Crystal; Space group; System; experiment; Functional; Remark; Result
Cs2Li2TiO4; No. 2; neutral V_{Li} (4-fold site), 36-atom supercell; -; r2SCAN; -; "mean outward shift of the defect site's first shell of neighbours 0.203 Å; largest shift of a host atom 0.424 Å"
ε-InSe; P-6m2; Mn substituting for In (site 1 of 2), 1 in 16; undoped InSe (P-6m2): band gap = 1.31 eV (4 K, near-band-edge photoluminescence peak); r2SCAN+rVV10; -; "calculated widest gap near the Fermi level 0.438 eV; calculated gap between filled and empty levels 0.000 eV"
Cs2NbSBr5; No. 107; neutral Br_{S}, supercell size: 36 atoms, reference: pure elements; -; LDA; doubtful: it includes the strain energy of another functional's geometry; formation energy -0.61 eV
SrB2PtO6; R-3; Ga substituting for B, 1 in 8; -; HSE06; -; "calculated widest gap near the Fermi level 3.796 eV; calculated gap between filled and empty levels 3.796 eV"
Tl2Cu2SnSe4; No. 42; neutral V_{Se} (site 1 of 2), supercell size: 36 atoms, reference: pure elements; -; MACE-MPA-0 (machine-learned potential); -; formation energy 0.65 eV
MgPbSnSe3 (11-20) surface; No. 156; 8.3-Å-thick slab; -; TASK; -; calculated band gap 2.45 eV
Ni12AlAs3; P4/mmm; -; -; HSE06; -; density of states within about 0.4 eV of the Fermi level 0.421 states/eV per atom
Sr3AlO; No. 221; N_{O}, site fraction 1/8; -; SCAN; -; density of states within about 0.4 eV of the Fermi level 0.689 states/eV per atom